DFT results

When kotulskite (PdTe) [P63/mmc] (at 3 GPa) is calculated with rev-vdW-DF2, the density of states N(E) averaged over approximately EF ± 0.2 eV is 0.490 states/eV per atom and the mean carrier speed at the Fermi energy is 5.843 10⁵ m/s.
We ran DFT (r2SCAN) on Hf2TiC2N [P3m1] and found that its bulk modulus B0 is 255 GPa.
We ran DFT-PBEsol on Au₃CsTe₂ [P-3m1] (remark: without LO-TO splitting) and found that its ω_max(Γ) is 202 1/cm.
When Ga₂NAs [P-4m2] is calculated with DFT-PBEsol, the C44 is 68.77 GPa, the ν_VRH is 0.300, the empirically estimated Vickers hardness is 7.319 GPa, the isotropic aggregate VP is 5.419 km s⁻¹, the polycrystalline shear wave velocity is 2.896 km s⁻¹ and the elastic Debye temperature θD is 379.0 K.
When cubic BiAuCa is calculated with PET-OMAD-S (machine-learned potential) (remark: without LO-TO splitting), the ω_max(Γ) is 182 1/cm.
When B2 CuPd [Pm-3m] (under biaxial strain of -1.2% in the (001) plane) is calculated with SevenNet-0 (machine-learned potential), the lowest zone-center optical phonon frequency (negative if imaginary) is 193.8 1/cm.
We ran optB86b-vdW on Sn₂PtPd [P-3m1] and found that its density of states N(E) averaged over approximately EF ± 0.2 eV is 0.424 states/eV per atom and its mean carrier speed at the Fermi energy is 8.673 10⁵ m/s.
We ran DFT (LDA) on ordered In₀.₅Al₀.₅N [R-3m] and found that its shear modulus (VRH average) is 142.9 GPa, its VRH Young's modulus is 354.5 GPa, its C11 is 434.2 GPa, its C12 is 140.5 GPa and its C13 is 100.7 GPa.
We ran MACE-MPA-0 (machine-learned potential) on AlB2-type ZrB2 [P6/mmm] (+0.5% biaxial strain in the (10-10) plane) and found that its mean atomic volume is 11 Å3/atom. As measured, unstrained ZrB2 (P6/mmm) has a volume of 10.18 Å³/atom (diffraction).
When NaCl-type SrTe is calculated with DFT (LDA), the mean atomic volume is 35 Å3/atom.
When NbMoHf₂N₄ [I-4m2] is calculated with DFT-PBE, the mean atomic volume is 11 Å3/atom.
When Li [Fm-3m] (under biaxial strain of +1.2% in the (110) plane) is calculated with optB86b-vdW, the mean atomic volume is 21 Å3/atom. In experiments on unstrained Li (Fm-3m), the volume is 21.35 Å³/atom (diffraction).